With HSE06 hybrid DFT, we obtain for GaAlP2 [I-42d] (temperature: 300) a κL,c (300 K, BTE, HSE06) of 46.92 W m⁻¹ K⁻¹.

As measured, In0.5Ga0.5As (alloy, F-43m) has a thermal conductivity of 5 W/(m K) (polycrystal, lattice part, minimum of the alloy series). With HSE06 hybrid DFT, we obtain for CuAu-I ordered InGaAs₂ [P4̄m2, No. 115] (temperature: 300) a κL,c (300 K, BTE, HSE06) of 19.34 W m⁻¹ K⁻¹.

Calculations on ZnGa2GeP4 [I-42m] (temperature: 300) with HSE06 hybrid DFT yield a κL,c (300 K, BTE, HSE06) of 56.52 W m⁻¹ K⁻¹.

Experiment gives GeO2 (P42/mnm) a thermal conductivity of 52.9 W/(m K) (film, 1100 nm, along c, 300 K, time-domain thermoreflectance). Calculations on GeO2 [Pmn21] (temperature: 300) with HSE06 hybrid DFT yield a κL,c (300 K, BTE, HSE06) of 21.38 W m⁻¹ K⁻¹.

Calculations on NbBO4 [I41/amd] (temperature: 300) with HSE06 hybrid DFT yield a κL,c (300 K, BTE, HSE06) of 49.43 W m⁻¹ K⁻¹.

Calculations on Ba₂YGaO₅ [P2₁/c, No. 14] (temperature: 300) with HSE06 hybrid DFT yield a κL,c (300 K, BTE, HSE06) of 1.79 W m⁻¹ K⁻¹.

With HSE06 hybrid DFT, we obtain for Mg2Nb2O7 [C2/c] (temperature: 300) a κL,c (300 K, BTE, HSE06) of 6.08 W m⁻¹ K⁻¹.

Calculations on InGa₅N₆ [P31m, No. 157] (temperature: 300) with HSE06 hybrid DFT yield a κL,c (300 K, BTE, HSE06) of 98.01 W m⁻¹ K⁻¹.